Computed values

Within r²SCAN, Sr2YGaS5 (space group Cmc21, #36) (remark: without LO-TO splitting) is found to have a maximum zone-center phonon frequency (no LO-TO splitting) of 403 cm^-1.
ZrCuSiAs-type LaZnAsO was studied in r²SCAN (remark: without LO-TO splitting), where its maximum zone-center phonon frequency (no LO-TO splitting) equals 428 cm^-1.
BaSe (space group Pm-3m) was studied in r2SCAN+rVV10 (remark: without LO-TO splitting), where its maximum zone-center phonon frequency (no LO-TO splitting) equals 87 cm^-1. Experiment gives BaSe (Fm-3m) a highest zone-centre phonon of 100 cm⁻¹ (infrared reflection TO mode).
Within r²SCAN, L21 Co2MnSb (remark: without LO-TO splitting) is found to have a maximum zone-center phonon frequency (no LO-TO splitting) of 240 cm^-1.
PbCu2(SeO3)2Br2 (space group Cmcm) was studied in r²SCAN (remark: has imaginary modes; without LO-TO splitting), where its maximum zone-center phonon frequency (no LO-TO splitting) equals 801 cm^-1.
Within r²SCAN, La2Mo2O9 (space group P1, #1) (remark: without LO-TO splitting) is found to have a maximum zone-center phonon frequency (no LO-TO splitting) of 951 cm^-1.
Within r²SCAN, ordered SrZr0.75Ti0.25O3 (space group P-1, #2) (remark: without LO-TO splitting) is found to have a maximum zone-center phonon frequency (no LO-TO splitting) of 811 cm^-1.
Gd2SnI2 (space group P-3m1, #164) was studied in r2SCAN+rVV10 (remark: without LO-TO splitting), where its maximum zone-center phonon frequency (no LO-TO splitting) equals 163 cm^-1.
Within r2SCAN+rVV10, InAlP2Se8 (space group P222) (remark: without LO-TO splitting) is found to have a maximum zone-center phonon frequency (no LO-TO splitting) of 481 cm^-1.
MgMnIn4Se8 (space group R3m) was studied in r2SCAN+rVV10 (remark: without LO-TO splitting), where its maximum zone-center phonon frequency (no LO-TO splitting) equals 283 cm^-1.
Within r²SCAN, BaBiO2I (space group Cmcm, #63) (remark: without LO-TO splitting) is found to have a maximum zone-center phonon frequency (no LO-TO splitting) of 528 cm^-1.
SrCu2GeS4 (space group C2, #5) was studied in r²SCAN (remark: without LO-TO splitting), where its maximum zone-center phonon frequency (no LO-TO splitting) equals 401 cm^-1.
Within r²SCAN, NiAlCr4S8 (space group F-43m, #216) (remark: without LO-TO splitting) is found to have a maximum zone-center phonon frequency (no LO-TO splitting) of 425 cm^-1.
Within r²SCAN, BiRhF6 (space group R-3, #148) (remark: without LO-TO splitting) is found to have a maximum zone-center phonon frequency (no LO-TO splitting) of 561 cm^-1.
Within r2SCAN+rVV10, Sc(NH3)Br3 (space group P-1) (remark: without LO-TO splitting) is found to have a maximum zone-center phonon frequency (no LO-TO splitting) of 3492 cm^-1.
Within r²SCAN, NaMg4(AsO4)3 (space group I-42d) (remark: without LO-TO splitting) is found to have a maximum zone-center phonon frequency (no LO-TO splitting) of 881 cm^-1.
Ca3(AsO4)2 (space group C2/m, #12) was studied in r²SCAN (remark: has imaginary modes; without LO-TO splitting), where its maximum zone-center phonon frequency (no LO-TO splitting) equals 822 cm^-1.
Sr3AsN (space group Imma) was studied in r2SCAN+rVV10 (remark: without LO-TO splitting), where its maximum zone-center phonon frequency (no LO-TO splitting) equals 419 cm^-1.
Within r2SCAN+rVV10, OsOCl2 (space group Immm, #71) (remark: without LO-TO splitting) is found to have a maximum zone-center phonon frequency (no LO-TO splitting) of 818 cm^-1.
Within r2SCAN+rVV10, In2SeS2 (space group P-3m1, #164) (remark: has imaginary modes; without LO-TO splitting) is found to have a maximum zone-center phonon frequency (no LO-TO splitting) of 290 cm^-1.
Mn3Fe3Si2 (space group R3m, #160) was studied in r²SCAN (remark: without LO-TO splitting), where its maximum zone-center phonon frequency (no LO-TO splitting) equals 355 cm^-1.
Within r2SCAN+U, Mg2MnAsO6 (space group P1) (remark: without LO-TO splitting) is found to have a maximum zone-center phonon frequency (no LO-TO splitting) of 729 cm^-1.
KInP2S7 (space group C2, #5) was studied in r²SCAN (remark: without LO-TO splitting), where its maximum zone-center phonon frequency (no LO-TO splitting) equals 610 cm^-1.
Hg3Te2S (space group Cmc21, #36) was studied in r2SCAN+rVV10 (remark: without LO-TO splitting), where its maximum zone-center phonon frequency (no LO-TO splitting) equals 260 cm^-1.